PBE predicts that the (001) surface of BaSn (Cmcm) (14.2 Å film) has a mean nearest-neighbour (NN) spacing of 3.304 angstrom, a film thickness measured between the outermost atomic centers of 12.25 angstrom and a shortest nearest-neighbor distance of 2.910 angstrom.
RPBE predicts that tetragonal Mn₃O₄ (I4₁/amd, #141) (remark: not the ground state) has a largest on-site spin moment of 4.500 Bohr magnetons. When it is measured, the ordered moment is 4.2 μB (give or take 0.1, for Mn²⁺ on the tetrahedral site, the largest, at 10 K, by neutron diffraction, on a powder of the natural mineral).
HSE06@PBE gives a neutral O vacancy defect in MgO (32-atom cell) a theoretical largest gap near E_F of 4.188 eV and a theoretical energy of the lowest unoccupied state relative to the highest occupied state of 4.188 eV. In the lab, undoped MgO (Fm-3m) shows a band gap of 7.7 eV (direct, optical).
r2SCAN+D3(BJ) gives monoclinic BiSb₃STe₃Se₂ (Cm, #8) (remark: doubtful: it includes the strain energy of another functional's geometry) a ΔE_mix vs. Cm BiSb₃STe₅ and Cm BiSb₃SSe₅ of 25.84 meV per atom.
MACE-MPA-0 (machine-learned potential) predicts that the cubic Ti₂C(001) surface (Fd3̄m, #227) (8.5 Å film) has a surface energy σ of 2.1 J/m².
r2SCAN predicts that Mg2Hg2Se2TeS (Pm) has an electron effective mass of 0.09 m_0.
revPBE gives a nanosheet of rhombohedral WSSe (R3m, #160) (1 layer) (remark: doubtful) a conduction band minimum below the vacuum level of 3.1 eV.
r2SCAN+D3(BJ)-ATM gives the (010) surface of Cu2GeSe3 (Cc) (6.0 Å film) (remark: doubtful: it includes the strain energy of another functional's geometry) a surface energy σ of 0.5 J/m².
PET-MAD-S 1.6 (machine-learned potential) gives the (100) surface of ZnCl2 (Pna21) (6.4 Å film) a surface energy σ of 0.2 J/m².
PBEsol predicts that C at the N position in orthorhombic GaN (Cmc2₁, #36) (under +1.5% of biaxial strain in the (11-20) plane, 1 in 16) (remark: doubtful: it includes the strain energy of another functional's geometry) has a substitution energy of 3.7 eV.
PBE gives In at the Ge position (site 6 of 11) in triclinic Ge₁₁Si₃ (P1, #1) (1 in 22) (remark: doubtful: it includes the strain energy of another functional's geometry) a substitution energy of 0.6 eV.
HSE06 predicts that Co at the Mn position in monoclinic H₂MnO₂ (C2/m, #12) (1 in 6) (remark: doubtful) has a theoretical largest gap near E_F of 3.051 eV.
PW91 gives tetragonal Si₂GeC (P4̄m2, #115) (remark: doubtful: the cell and its end members may not have kept one structure) a ΔE_mix vs. F4̄3m SiC and F4̄3m SiGe of 431.3 meV per atom.
PBE predicts that the tetragonal Mg₂Zn(101) surface (I4/mmm, #139) (15.5 Å film) has a work function of 3.6 eV.
HSE06@PBE gives the monoclinic ordered Ge₀.₈Si₀.₂(100) surface (C2/m, #12) (17.2 Å film, hydrogen-capped) a theoretical electronic band gap of 1.3 eV. Measurements on bulk Ge0.8Si0.2 (alloy, Fd-3m) find a band gap of 0.86 eV (single crystal).
PBE predicts that the monoclinic ordered Mg₀.₆Zn₀.₄O(100) surface (C2/m, #12) (17.1 Å film) has a conduction band minimum below the vacuum level of 3.6 eV.
r2SCAN gives Li at the Au position in rhombohedral LuAu₃Al₇ (R3̄c, #167) (1 in 12) a substitution energy of 2.1 eV.
PBEsol gives monoclinic HfZrTiSiO₈ (P2, #3) a mean electronic dielectric constant ε_∞ of 4.758 and a zero-frequency electronic refractive index (directional average) of 2.181.
PBEsol predicts that the (11-20) surface of Sn2GePb (P3m1) (6.7 Å film) has a mean nearest-neighbour (NN) spacing of 2.752 angstrom, a film thickness measured between the outermost atomic centers of 5.440 angstrom and a shortest nearest-neighbor distance of 2.682 angstrom.
PBE gives Al at the Ge position (site 7 of 9) in monoclinic Ge₃C (Cm, #8) (5.56% Al) an a-axis lattice constant of 12.14 angstrom, a b-axis length of 3.542 angstrom, a cell parameter along the c axis of 10.77 angstrom, an average nearest-neighbor distance at the doped site of 1.986 angstrom and a relative change in volume per atom of -1.050 %.
PBEsol predicts that Mo at the Nb position in rhombohedral LiNbO₃ (R3c, #161) (1 in 8) has an a-axis lattice constant of 5.129 angstrom, a cell parameter along the c axis of 13.78 angstrom, an average nearest-neighbor distance at the 6-coordinate dopant site of 1.955 angstrom and a relative change in volume per atom of -0.425 %.
LDA gives the cubic PbBi(001) surface (Fm3̄m, #225) (16.0 Å film) a theoretical electronic band gap of 0.0 eV.
r2SCAN predicts that a neutral Cu vacancy defect in orthorhombic Cu₂InAlO₄ (Pnnm, #58) (32-atom cell) (remark: doubtful) has a total spin moment m_s of the cell of 0.000 Bohr magnetons and a largest on-site spin moment of 0.000 Bohr magnetons.
r2SCAN gives the tetragonal RuNiGe₂(110) surface (P4/mmm, #123) (4.3 Å film) a work function of 4.8 eV.